Calculated properties

The (112) surface of ThTaC2 in Pnma was studied in r2SCAN, where its electron work function equals 3.85 eV.
Within HSE06, AlLaCaO4 in #107 is found to have a calculated band gap Eg of 4.47 eV.
Rh4NaGe6 in #121 was studied in r2SCAN, where its bulk modulus B0 equals 134 GPa.
modified spinel Mg2SiO4 (element: O) was studied in r2SCAN, initial state alone, where its average oxygen 1s XPS binding energy (initial-state estimate) equals 526.29 eV and its range of initial-state O 1s binding energies across sites equals 2.43 eV.
skutterudite NiSb3 (100) was studied in RPBE, where its H adsorption energy (RPBE) equals 0.19 eV, its E_ads of OH (RPBE) equals 0.25 eV and its ΔE_H* − ΔE_OH* from RPBE equals -0.06 eV.
B_i in Ti4GeN2 in #63 was studied in r2SCAN (remark: with one N atom pushed out of its site), where its binding energy of a single interstitial B atom equals -2.56 eV and its change in cell volume induced by one extra boron atom equals 12.6 Å^3.
Within r2SCAN, NiTaB (111) in #63 is found to have a H adsorption energy (r2SCAN) of -0.87 eV.
The (0001) surface of SbSe2 in R-3m was studied in r2SCAN+D4, where its electron work function equals 5.40 eV.
Al2TeSe2 in #9 was studied in r2SCAN, where its bulk modulus B0 equals 31 GPa.
CoScSi in #62 was studied in r2SCAN, where its volume equals 14.5 Å³/atom.
Hf4N5 (31-2) in #12 was studied in r2SCAN, where its electron work function equals 2.47 eV.
Within r2SCAN, Hf2N in P-3m1 is found to have a ΔHf of -1.36 eV atom⁻¹.
Within r2SCAN, Er2ZnS4 in Pnma is found to have a crystallographic density Dx of 5.37 g cm⁻³ and an E_compound − E_competing phases of 13 meV per atom.
Within r2SCAN, Chevrel-phase Mo6LaSe8 (remark: the magnetic order is undecided) is found to have a largest atom-resolved magnetic moment of 0.06 Bohr magnetons, a saturation magnetic polarisation Js of 0.02 T and an absolute value of the spin polarization at EF of 14 %.
Mg11Ba6F34 in #2 was studied in r2SCAN, where its shear modulus of elasticity equals 38 GPa and its modulus of elasticity in tension equals 96 GPa.
Interstitial He in Mn2FeGe3 in Cmmm was studied in r2SCAN, where its binding energy of a single interstitial He atom equals -0.96 eV, its change in cell volume induced by one extra helium atom equals 2.1 Å^3 and its change in total magnetic moment of the cell on adding one He atom equals 0.26 Bohr magnetons.
Within the study of adsorption in BEEF-vdW (on RPBE's structures), PdSbTe (100) in #198 is found to have a standard deviation of the hydrogen adsorption energy over the BEEF-vdW ensemble of 0.12 eV, a standard deviation of the sulfur adsorption energy over the BEEF-vdW ensemble of 0.12 eV and a BEEF-vdW ensemble uncertainty in the adsorption energy difference between H and S of 0.11 eV.
Within r2SCAN, Ni4LiO5 (101) in #12 is found to have an electron work function of 4.75 eV.
Fe3Mn (102) in #123 was studied in r2SCAN, where its specific surface energy equals 2.31 J/m^2.
Within r2SCAN+U, CoCaSi2O6 pyroxene is found to have a largest atom-resolved magnetic moment of 2.63 Bohr magnetons, a saturation magnetic polarisation Js of 0.00 T and an energy by which FM order is favored over the best competing order of -2 meV per magnetic atom. As measured, CoCaSi2O6 (C2/c) has an ordered moment of 3.3 μB (for Co, give or take 0.15, by neutron diffraction, on a powder).
Within r2SCAN, OsY6O12 in #148 (remark: the magnetic order is undecided) is found to have a largest atom-resolved magnetic moment of 0.90 Bohr magnetons, a saturation magnetic polarisation Js of 0.00 T and an energy by which FM order is favored over the best competing order of 0.0 meV per magnetic atom.
Within r2SCAN, Sr5Ge2N6 in #15 is found to have a shear modulus of elasticity of 36 GPa and a modulus of elasticity in tension of 94 GPa.
Within r2SCAN, Y7Ag3 in P63mc is found to have an average energy of a set of vacancies of 1.18 eV.
Ta63ScN64 in #225 was studied in r2SCAN, where its crystallographic density Dx equals 14.96 g cm⁻³, its E_compound − E_competing phases equals 367 meV per atom, its cohesive energy Ec equals 7.35 eV atom⁻¹ and its DOS(EF) equals 0.34 per eV per atom.
Zr5Ge3C in #193 was studied in r2SCAN, where its surface energy of the most stable facet and termination equals 1.74 J/m^2 and its work function of the most stable termination of the lowest-energy surface equals 4.34 eV.
Within r2SCAN, Ru2NiBa3O9 (11-20) in #194 is found to have a specific surface energy of 1.04 J/m^2.
Rh3Tm2Ge5 in #15 was studied in r2SCAN, where its crystallographic density Dx equals 9.63 g cm⁻³, its E_compound − E_competing phases equals 21 meV per atom and its DOS(EF) equals 0.41 per eV per atom.
Mg_i in Sn3In4O12 in #2 was studied in a hydrogen-like model (on r2SCAN's band mass) (remark: a hydrogen-like estimate), where its defect donor level below the conduction band edge equals 0.01 eV and its ionization energy of the deepest defect level, measured from the nearer band edge equals 0.04 eV.
Mg2MnSbO6 in P1 was studied in r2SCAN+U, where its magnetic moment equals 0.00 μB/atom.
Al10Rh3Co (21-30) in #194 (no spin) was studied in r2SCAN, where its specific surface energy equals 1.71 J/m^2.
Al7Cu16Zr6 in #225 was studied in r2SCAN, where its volume equals 14.4 Å³/atom.
V5Mg8O16 in #12 was studied in r2SCAN+U, where its shear modulus of elasticity equals 108 GPa and its modulus of elasticity in tension equals 263 GPa.